The (01-12) surface of Ca2SnGeO6 in R3 was studied in r2SCAN meta-GGA, where its surface energy σ equals 1.04 J m⁻².
a GeH2K2(012) slab in P-1 was studied in r2SCAN meta-GGA, where its surface energy σ equals 0.16 J m⁻².
InP6N11 in Cm was studied in HSE06 hybrid DFT, where its V/N equals 10.9 Å³/atom.
BeCuSi3 in P3m1 was studied in r2SCAN meta-GGA, where its V/N equals 15.8 Å³/atom.
Within vdW-DF3-opt2, GaSiSbTe in P-6m2 is found to have a net spin moment of 0.00 μ_B/atom.
Within r2SCAN meta-GGA, FeNi2S3 in P63/mcm is found to have a bulk modulus K of 103 GPa.
Within r2SCAN+D4, a C2H6B2F2(010) slab in P-1 is found to have a surface energy σ of 0.06 J m⁻².
Within a fit to the RPA's screening (on r2SCAN's bands), Bi2O3 in I-43d is found to have an inverse screening length μ of 1.19 Å⁻¹.
beta-O3S in P21/c was studied in optB86b-vdW, where its net spin moment equals 0.00 μ_B/atom.
Within r2SCAN+rVV10, SnF3 in R-3c is found to have a net spin moment of 0.00 μ_B/atom.
Within r2SCAN+rVV10, AgPt2Sn3Th2Tm in P3m1 is found to have a crystallographic density D_x of 10.84 g cm⁻³ and a decomposition energy (negative if stable) of 23 meV per atom.
Within r2SCAN+rVV10, GeTeTi in P4/nmm is found to have a V/N of 19.2 Å³/atom.
luzonite-type Ga3InN4 was studied in HSE06 hybrid DFT, where its calculated VBM–CBM gap equals 2.14 eV. In the lab, Ga3InN4 (alloy, P63mc) shows a band gap of 2.55 eV (film, 105 nm, 295 K, optical transmission).
Within r2SCAN meta-GGA, B6Lu4O15 in R3 is found to have a ΔH_f of -3.05 eV/atom.
Within r2SCAN+U+rVV10, Cl14Co7O12Si6 in P-3 (temperature: 300) (remark: without scattering by spins) is found to have a highest directional κ_L at room temperature (vdW-corrected r²SCAN+U) of 14.3 W m-1 K-1, a κ_l,avg (300 K, isotopically pure, BTE, r²SCAN+U) of 9.91 W m-1 K-1, an a-axis lattice thermal conductivity κ_lat at room temperature (r2SCAN+U, phonon BTE) of 14.33 W m-1 K-1, a b-axis κ_L at room temperature from the phonon BTE with r2SCAN+U of 14.33 W m-1 K-1 and a κ_L along c at room temperature (r2SCAN+U, phonon BTE) of 0.60 W m-1 K-1.
Ba2SrCa2Ge2N6 in C2/m was studied in r2SCAN meta-GGA, where its net spin moment equals 0.00 μ_B/atom.